First-principles data

| formula | space group | system | method | remark | result | lab value |
|---|---|---|---|---|---|---|
| Mo₂VO₆(0 0 1) | P4₂/mnm, tetragonal | 8.3 Å film | BEEF-vdW | doubtful: the cell's symmetry or starting geometry may have kept it from a lower structure | density of states within about 0.2 eV of the Fermi energy 0.489 states/eV per atom; degree of spin polarisation around EF 41.31 %; largest atomic spin magnetic moment 1.462 μB | - |
| NiCu₂Sn₄(0 1 0) | C2/m, monoclinic | 10.3 Å film | PBEsol | - | surface energy per unit area 0.95 J m-2 | - |
| Fe₂As₂SbP | C2/m, monoclinic | - | r²SCAN | - | formation energy referenced to the P2/m phases of FeAsP and FeAsSb -14.89 meV atom⁻¹ | - |
| BaPtZn3 | Cmc21 | (110) surface, 8.1 Å film | HSE06 | doubtful | density of states within about 0.2 eV of the Fermi energy 0.243 states/eV per atom | - |
| ScPd₁₄Ag | P4/mmm, tetragonal | neutral vacancy on the palladium sublattice (V_{Pd}) (site 2 of 5), 32-atom cell | PBEsol | - | density of states within about 0.4 eV of the Fermi energy 1.167 states/eV per atom | - |
| RuSn2 | I4/mcm | - | r²SCAN | - | heat of formation -0.10 eV/atom | - |
| Li₄ZnN₂ | C2/m, monoclinic | - | TASK | - | onset energy of strong light absorption (abs. coeff. 10/μm) 3.153 eV; 589 nm reflectivity 15.52 %; 589 nm refractive index 2.300; k (589 nm) 0.000; 193 nm refractive index 1.948; k (193 nm) 1.089 | - |
| Cu3Au-type Pt₃Pb | - | - | r²SCAN | - | a-axis lattice constant 4.093 Å; density ρ 19.18 g/cm^3; average nearest-neighbor distance ⟨dNN⟩ 2.895 Å; average distance d_avg from Pt to the 12 nearest atoms 2.895 Å | a = 4.05 Å (AuCu3 I type (L1_2)) |
| Ca₂SiS₄ | Fddd, orthorhombic | yttrium atom occupying a calcium lattice site (Y_{Ca}), 1 in 8 | MS0 | doubtful | computed largest energy gap near the Fermi level 2.814 eV | - |
| Lu₂Te₃(112̄0) | R3̄, rhombohedral | 11.0 Å film | r²SCAN | - | surface energy per unit area 0.59 J m-2 | - |
| ThCr2Si2-type HoFe₂Si₂ | - | - | v2-sregTM | - | computed bandgap 0.00 eV | - |
| Cu₂ZnSnO₄ | C2/m, monoclinic | cadmium atom occupying a zinc lattice site (Cd_{Zn}), 1 in 4 | PBEsol | - | substitutional energy 0.78 eV | - |
| K3InP2 | C2/c | S substituting for P, 1 in 8 | PBEsol | - | substitutional energy -0.80 eV | - |
| Ta₄W(1 0 0) | I4/m, tetragonal | 10.9 Å film | LDA | doubtful: it includes the strain energy of another functional's geometry | surface energy per unit area 3.37 J m-2 | - |
| epsilon-VPO₅ | Cc, monoclinic | germanium atom occupying a phosphorus lattice site (Ge_{P}), 1 in 4 | PBEsol | - | computed largest energy gap near the Fermi level 1.811 eV; computed E_gap (HOMO-LUMO) 0.000 eV | - |
| ordered Hf₂Te₀.₅S₀.₅ | Amm2, orthorhombic | - | r²SCAN | - | volume per atom 21.3 Å³/atom | - |
| Ti2Ni2GeSi | Pmc21 | (010) surface, 7.0 Å film | r2SCAN+rVV10 | - | density of states within about 0.2 eV of the Fermi energy 0.956 states/eV per atom | - |
| Pt₂Ni(0 0 1) | I4/mmm, tetragonal | 22.0 Å film | r²SCAN | - | magnetic moment per atom 0.59 μB per atom | - |
| ordered In₀.₂Ga₀.₈As(1 0 0) | I4̄m2, tetragonal | 8.1 Å film | HSE06 | - | electron affinity (EA) 3.73 eV | - |
| Rb₂Na₂Mg₃CdBi₄ | Fmm2, orthorhombic | - | PBEsol | - | heat of formation -0.40 eV/atom | - |
| Fe₃Ge | Pm3̄m, cubic | cadmium atom occupying a germanium lattice site (Cd_{Ge}), 1 in 8 | r²SCAN | - | density of states within about 0.4 eV of the Fermi energy 0.494 states/eV per atom; degree of spin polarisation around EF -6.56 %; total magnetization of the cell 61.59 μB; largest atomic spin magnetic moment 2.732 μB | - |
| Y3Pd12In | P4/mmm | - | r²SCAN | - | density of states within about 0.4 eV of the Fermi energy 0.553 states/eV per atom | - |
| melilite-type Sr₂ZnGe₂OS₆ | - | bismuth atom occupying a sulfur lattice site (Bi_{S}) (next to 1 Ge), 1 in 12 | PBEsol | doubtful | total magnetization of the cell 0.499 μB; largest atomic spin magnetic moment 0.170 μB | - |
| As4Te3 | C2/m | - | optB88-vdW | - | density of states within about 0.4 eV of the Fermi energy 0.190 states/eV per atom | - |
| P | Amm2 | - | r2SCAN+rVV10 | - | computed largest energy gap near the Fermi level 1.022 eV; computed E_gap (HOMO-LUMO) 1.022 eV | P (black phosphorus): band gap 0.3 eV (layered) |
| PtCu6 | R-3 | - | MEAM (force field) | - | minimum optical phonon frequency ω_min at the Γ point (imaginary modes negative) 117.1 cm⁻¹ | - |
| WTiSiC3 | P3m1 | Ge substituting for C (next to 1 Ti and 3 W), 1 in 12 | MS-PBEl | - | density of states within about 0.4 eV of the Fermi energy 0.318 states/eV per atom | - |
| PtS₄F | P1̄, triclinic | chlorine atom occupying a fluorine lattice site (Cl_{F}), 1 in 4 | DD-r2SCANH | - | computed largest energy gap near the Fermi level 2.782 eV; computed E_gap (HOMO-LUMO) 2.782 eV | - |
| Fe₄Co₃(0001) | R3̄m, rhombohedral | 5.7 Å film | v2-sregTM | - | density of states within about 0.2 eV of the Fermi energy 0.439 states/eV per atom; largest atomic spin magnetic moment 3.088 μB | - |
| TiMo₂Al | F4̄3m, cubic | - | HSE06 | - | density of states within about 0.4 eV of the Fermi energy 0.744 states/eV per atom | - |
| ordered InAs₀.₅Sb₀.₅(1 0 0) | C2/m, monoclinic | 13.5 Å film | HSEsol | - | computed bandgap 0.00 eV | InAs0.5Sb0.5 (alloy, zinc blende, F-43m): band gap 0.11 eV (film, 5 K, magneto-infrared transmission) |
| Ta₃MoN₄ | P2/m, monoclinic | carbon atom occupying a nitrogen lattice site (C_{N}) (next to 1 Mo and 5 Ta), 1 in 16 | MS-PBEl | - | density of states within about 0.4 eV of the Fermi energy 0.322 states/eV per atom | - |